DFT results

orthorhombic Ba2SrS3 (barium strontium sulfide) in Immm / DFT-PBEsol / compression modulus: 48 GPa
Hf3TaCN3 in Pm-3m / DFT-PBEsol / compression modulus: 292 GPa
orthorhombic intermetallic Rh5Al3 in Cmmm / DFT-PBEsol / compression modulus: 223 GPa
monoclinic AuCdGaTe3 (gold cadmium gallium telluride) in Cm / DFT (r2SCAN) / compression modulus: 48 GPa
orthorhombic FrK3Cl4 (francium potassium chloride) in Cmmm / DFT-PBEsol / compression modulus: 17 GPa
orthorhombic Al1 As4 B2 Ga1 in Amm2 / MACE-MPA-0+D3(BJ) (machine-learned potential) / compression modulus: 81 GPa
tetragonal intermetallic NbRh3Al2 in P4/mmm / SevenNet-0 (machine-learned potential) / compression modulus: 227 GPa
Ba3Fe2PbO9 in P-3m1 / PET-OMat-S (machine-learned potential) (remark: not the ground state) / compression modulus: 105 GPa
La2AsO2 in I4/mmm / DFT-PBEsol / compression modulus: 69 GPa
orthorhombic ScCoNi2B2 (scandium cobalt nickel boride) in Cccm / DFT-PBEsol / compression modulus: 230 GPa
In4P2BiSb in P3m1 / PET-OMat-S (machine-learned potential) / compression modulus: 41 GPa
scheelite-type YVO4 in I41/a / DFT-PBEsol / compression modulus: 154 GPa; vs observed: bulk modulus 138 GPa (powder, high-pressure XRD)
monoclinic Be1 Hg2 Mg1 S6 Zn2 in Cm / DFT-PBEsol / compression modulus: 69 GPa
tetragonal MoB2 (molybdenum boride) in I41/amd / MACE-MPA-0 (machine-learned potential) / compression modulus: 307 GPa; vs observed: MoB2 (R-3m): bulk modulus 314 GPa (powder, synchrotron XRD in diamond anvil cell to 24.1 GPa)
rhombohedral Al2 As4 Ga5 Sb3 in R3m / DFT-PBEsol / compression modulus: 60 GPa
monoclinic O2 S1 Se1 Sn1 Sr2 in Cm / DFT-PBEsol / compression modulus: 59 GPa
hexagonal La2O (lanthanum oxide) in P63mc / DFT-PBEsol / compression modulus: 51 GPa
Au2SnSb in R-3m / PET-OMat-S (machine-learned potential) (remark: doubtful: it relaxed to a cell whose proportions differ from the given one's by over 8%) / compression modulus: 70 GPa
tetragonal SrAuGaN (strontium gold gallium nitride) in P4/nmm / PET-MAD-S 1.6 (machine-learned potential) / compression modulus: 79 GPa
YHf2Rh3 in P4/mmm / PET-OMAD-S (machine-learned potential) / compression modulus: 138 GPa
trigonal LaRuBiO6 (lanthanum ruthenium bismuth oxide) in P312 / MACE-MPA-0 (machine-learned potential) / compression modulus: 107 GPa
tetragonal As2 Cs1 Mg4 P1 in P4/mmm / DFT-PBEsol / compression modulus: 30 GPa
rhombohedral As1 S1 Sn2 in R-3m / SevenNet-0 (machine-learned potential) / compression modulus: 44 GPa
Hf3ZrCN2 in I4mm / MACE-MPA-0 (machine-learned potential) / compression modulus: 218 GPa
tetragonal LaScS2 (lanthanum scandium sulfide) in P4/mmm / DFT-PBEsol / compression modulus: 93 GPa
orthorhombic Hg1 Se1 Sn1 Te1 in Pmc21 / r2SCAN+rVV10 / compression modulus: 32 GPa
BeGePAs in I212121 / DFT (r2SCAN) / compression modulus: 84 GPa
cubic intermetallic TiNbMoPt in F-43m / DFT-PBEsol / compression modulus: 224 GPa
orthorhombic CaMg2Se3 (calcium magnesium selenide) in Immm / DFT-PBEsol / compression modulus: 60 GPa
K2ThSnS4 in P2/m / DFT-PBEsol / compression modulus: 40 GPa
rhombohedral intermetallic Hf2NbMo3 in R-3m / DFT-PBEsol / compression modulus: 196 GPa
TiFe4Au in F-43m / MACE-MPA-0 (machine-learned potential) / compression modulus: 149 GPa